Simulation summary

* rhombohedral MgPb3SnS5 (space group R3m, rhombohedral), under uniaxial strain of -3.6% in the [0001] direction, other dimensions fixed: PET-OMAD-S (machine-learned potential) lowest q = 0 optical phonon frequency ν_opt (minus sign if imaginary) 38.67 cm^-1
* monoclinic ordered Nb2Mo0.5W0.5CN2 (space group Cm, monoclinic): r2SCAN formation enthalpy -0.78 eV/atom
* triclinic BeZnI3Br (space group P1, triclinic): r2SCAN+D3(BJ) mean atomic volume 35.0 Å3/atom
* monoclinic In3GaN2SbAs (space group Cm, monoclinic): SevenNet-0 (machine-learned potential) (remark: doubtful: it relaxed to a cell whose proportions differ from the given one's by over 8%) formation enthalpy 0.07 eV/atom
* V2O5 (space group P-1): HSE06 (remark: doubtful: it relaxed to a cell whose proportions differ from the given one's by over 8%) calculated bandgap energy 3.65 eV; vs experiment: V2O5 (phase not stated): optical gap 2.2 eV (undoped)
* tetragonal LaTiAu2Zn (space group I-4m2, tetragonal): SevenNet-l3i5 (machine-learned potential) formation enthalpy -0.55 eV/atom
* Y4NS3 (space group Cmmm): MS-B86bl formation enthalpy -1.89 eV/atom
* orthorhombic Sr2Ag (space group Pnnm, orthorhombic), at p = 4 GPa: PBEsol (remark: without LO-TO splitting) highest-frequency Γ mode without LO–TO splitting 161 cm^-1
* orthorhombic Rb2CuAuC4 (space group Pmmm, orthorhombic), at p = 1.5 GPa: PBEsol mean atomic volume 23.1 Å3/atom
* monoclinic ordered Mg0.8Cd0.2O (space group C2/m, monoclinic): r2SCAN conduction-band effective mass 0.34 m0
* tetragonal BeAuVO4 (space group I-4, tetragonal): r2SCAN-L (remark: doubtful) conduction-band effective mass 1.23 m0
* SbF3 (space group Ama2), at 0.5 GPa: r2SCAN+D3(BJ) (remark: without LO-TO splitting) highest-frequency Γ mode without LO–TO splitting 575 cm^-1
* hexagonal Mg2Mo3O8 (space group P6_3mc, hexagonal): HISS (remark: doubtful: the cells may differ in a second way, such as a distortion that only some of them made, so their differences needn't come from the stated change) mean atomic volume 11.2 Å3/atom; vs experiment: volume 10.93 Å³/atom (293 K, diffraction)
* NiAs-type titanium(II) selenide (space group P6_3/mmc, hexagonal): LDA N(E) within ~0.2 eV of EF 0.672 states/eV per atom, average electron speed at the Fermi level 2.309 10⁵ m/s
* orthorhombic ordered Cs0.25Rb0.5K0.25I (space group Cmmm, orthorhombic): PBEsol calculated bandgap energy 3.81 eV
* tetragonal NiCoS2 (space group P-4m2, tetragonal), +1.5% [100] uniaxial strain: rVV10+SOC total magnetic moment per atom 0.01 Bohr magnetons per atom